## TlSbO3 [R-3, no. 148]
PBE0@PBE results
computed bandgap: 4.1 eV

## ScAuP [P-62m, no. 189]
PET-OMat-S (machine-learned potential) results
atomic volume: 17 A^3/atom

## TiVO4 [I41md, no. 109], +0.75% biaxial strain in the (001) plane
MACE-MPA-0 (machine-learned potential) results
strain energy per atom: 0.613 meV atom⁻¹
mean biaxial stress (tension positive): 0.989 GPa

## Zr3GeO8 [I-42m, no. 121], +1% uniaxial strain along [110]
PBE results
average strain perpendicular to the loading direction: -0.307 %

## InGaSe2 [P63mc, no. 186], -1% biaxial strain in the (0001) plane
rev-vdW-DF2 results
strain energy per atom: 1.661 meV atom⁻¹
mean biaxial stress (tension positive): -0.918 GPa

## B2 HgMn, +0.5% uniaxial strain along [001]
PET-OMat-S (machine-learned potential) results
atomic volume: 18 A^3/atom
measured: unstrained HgMn (Pm-3m): volume = 18.38 Å³/atom (diffraction)

## B2 NiAl, at 4.5 GPa
MACE-MPA-0 (machine-learned potential) results
remark: without LO-TO splitting
maximum zone-center phonon frequency (no LO-TO splitting): 293 cm^-1

## TiTaSiGe [Pmm2, no. 25]
RPBE results
density of states within about 0.2 eV of the Fermi energy: 0.488 states/eV per atom

## fcc Cu, +2% biaxial strain in the (001) plane
r²SCAN results
Fermi velocity averaged over the Fermi surface: 11.55 10⁵ m/s

## Al4Te2SeS [P3m1, no. 156], -1.6% biaxial strain in the (0001) plane
PBE+D3(BJ) results
strain energy per atom: 4.451 meV atom⁻¹
mean biaxial stress (tension positive): -1.683 GPa

## MnCoPdNi [Pmmm], +1% biaxial strain in the (001) plane, other dimensions held
LDA results
remark: doubtful
Fermi velocity averaged over the Fermi surface: 2.243 10⁵ m/s

## Hf2GeSiO8 [P-4m2, no. 115]
AM05 results
atomic volume: 24 A^3/atom

## B2 RuAl [Pm-3m, no. 221]
PBE results
c44: 123.5 GPa
polycrystalline Poisson's ratio ν (Hill average): 0.275
isotropic aggregate VP: 6.612 km s⁻¹
polycrystalline transverse sound velocity: 3.685 km s⁻¹
Debye characteristic temperature from elastic data: 511.4 K
measured: Poisson's ratio = 0.28 (polycrystal, experimental column of Table 8)

## Pt3Fe [P4/mmm, no. 123], +2.4% biaxial strain in the (001) plane
MACE-MPA-0 (machine-learned potential) results
atomic volume: 15 A^3/atom
measured: unstrained Pt3Fe (Pm-3m): volume = 14.42 Å³/atom (diffraction)

## K2Au2GeSe4 [Fddd, no. 70]
PBE results
density: 5.334 g cm⁻³
mean NN distance: 2.659 angstrom
lattice parameter along the a axis: 6.512 angstrom
b-axis length: 13.98 angstrom
unit-cell parameter c: 23.54 angstrom
⟨dNN⟩ (Au site, 2-fold coordination): 2.455 angstrom

## FeCoNi [Imm2, no. 44], +1% uniaxial strain along [010], other dimensions held
EAM (force field) results
strain energy per atom: 0.682 meV atom⁻¹
longitudinal stress in uniaxial tension (+) or compression (−): 1.923 GPa

## GeSi9 [R3m, no. 160], -2.25% biaxial strain in the (0001) plane
GFN1-xTB (tight binding) results
strain energy per atom: 13.13 meV atom⁻¹
mean biaxial stress (tension positive): -4.351 GPa

## Ba2ZrTiO6 [P4/mmm, no. 123], at 6 GPa
PBEsol results
lattice parameter along the a axis: 4.055 angstrom
unit-cell parameter c: 8.042 angstrom
density: 6.402 g cm⁻³
mean NN distance: 2.149 angstrom
min. Ba–1NN distance: 2.800 angstrom
maximum first-shell Ba–neighbour separation r_max: 2.911 angstrom

## 2H-SiGe
revPBE results
atomic volume: 22 A^3/atom

## B3AlN2As2 [P3m1]
r²SCAN results
density: 4.425 g cm⁻³
mean NN distance: 1.766 angstrom
lattice parameter along the a axis: 3.135 angstrom
unit-cell parameter c: 10.46 angstrom
As-site bond distance averaged over the first neighbor shell: 2.004 angstrom

## Zr4TiN5 [R-3m, no. 166], +1% biaxial strain in the (0001) plane
PBEsol results
lattice parameter along the a axis: 3.211 angstrom
unit-cell parameter c: 38.49 angstrom
density: 6.998 g cm⁻³
mean NN distance: 2.244 angstrom
min. Zr–1NN distance: 2.260 angstrom
maximum first-shell Zr–neighbour separation r_max: 2.282 angstrom

## Ni3Cu3Sn2 [Pm, no. 6]
r²SCAN results
density of states within about 0.2 eV of the Fermi energy: 0.467 states/eV per atom

## Ga2SbBr [R-3m]
PET-MAD-S 1.6 (machine-learned potential) results
remark: without LO-TO splitting
maximum zone-center phonon frequency (no LO-TO splitting): 148 cm^-1

## Zn2ZrTiO6 [R-3, no. 148], R-3 order with 100% unlike pairs
LDA results
direction-averaged hole mass mh (harmonic mean): 1.987 m₀